Computed values

Formula	Space group	Case	Theory	Result	measured
Ca₂SnO₄	Pbam, #55	-	PBEsol	a-axis lattice constant 5.739 Å; b-axis lattice constant 9.678 Å; unit-cell edge length c 3.270 Å; mass per unit volume 4.807 g/cm^3; average nearest-neighbor distance 2.158 Å; shortest interatomic distance 2.038 Å	a = 5.754, b = 9.702, c = 3.266 Å (diffraction, on the paper's own axes)
CoCu₂	Fm3̄m, #225	(110) facet, 7.8-Å-thick slab	PBE	spin polarisation in the vicinity of the Fermi level -65.73 %; maximum spin magnetic moment on a single atom 1.823 μB	-
Cs₂K₂Ag₂SbBi	Pm, #6	-	r2SCAN+rVV10	average electron effective mass 0.22 mₑ	-
V₂CN	P4/mmm, #123	(110) facet, 8.3-Å-thick slab	PBE	average nearest-neighbor distance 1.997 Å; distance between the top and bottom atomic planes of the slab 6.428 Å; shortest interatomic distance 1.936 Å	-
NbMoN₂	Pmm2, #25	-	PBE	compression modulus 330 GPa	-
ZrTiC2	R-3m	(11-20) surface, 9.6 Å film	LDA	work function Φ 3.39 eV	-
SnGeSi10	Cm	-	PBE	mean Ge–neighbor distance (4 nearest neighbors) 2.435 Å; mean Sn–neighbor distance (4 nearest neighbors) 2.574 Å	-
β-NiAs₂	-	(100) facet, 11.7-Å-thick slab	PBE	work function Φ 4.72 eV	-